First-principles data

Compound, Space group, Theory, Remark, Volume per atom [Å³ per atom], expt.
CsLaSeTe, R3m, r²SCAN+D4, -, 39.6, -
B2Fe2Ho, I4/mmm, DFT (PBEsol), -, 11.6, -
Cr3V5, P4/mmm, DFT (r2SCAN), -, 12.4, -
NiP2Si, P3m1, PET-OMat-S (machine-learned potential), -, 16.9, -
BaFeP, P4/nmm, PET-OMat-S (machine-learned potential), -, 25.1, -
AlTa2, I41/amd, MACE-MPA-0 (machine-learned potential), -, 17.1, -
Al2BaO4, C2, r²SCANh, -, 14.8, Al2BaO4 (P6322): volume 14.82 Å³/atom (diffraction)
AsB4Mo10P, I422, hybrid DFT (HSE06), -, 12.4, -
B4TaW2, Immm, DFT (PBEsol), -, 9.7, -
LaSe3Yb, Cmcm, DFT (PBEsol), doubtful: two programs disagree under PBEsol, 25.9, volume 26.41 Å³/atom (diffraction)
Sr2Ca2SnPb3Te8, C2/m, DFT (PBEsol), -, 33.5, -
HgMgS4Zn2, Cm, r²SCANh+SOC, -, 21.7, -